CaSn2F6 (P-1): theory against experiment

Volume
- calculated, r2SCAN+rVV10: 15.97 Å³/atom
- calculated, DFT (PBE): 18.27 Å³/atom
- lab: 16.73 Å³/atom (diffraction)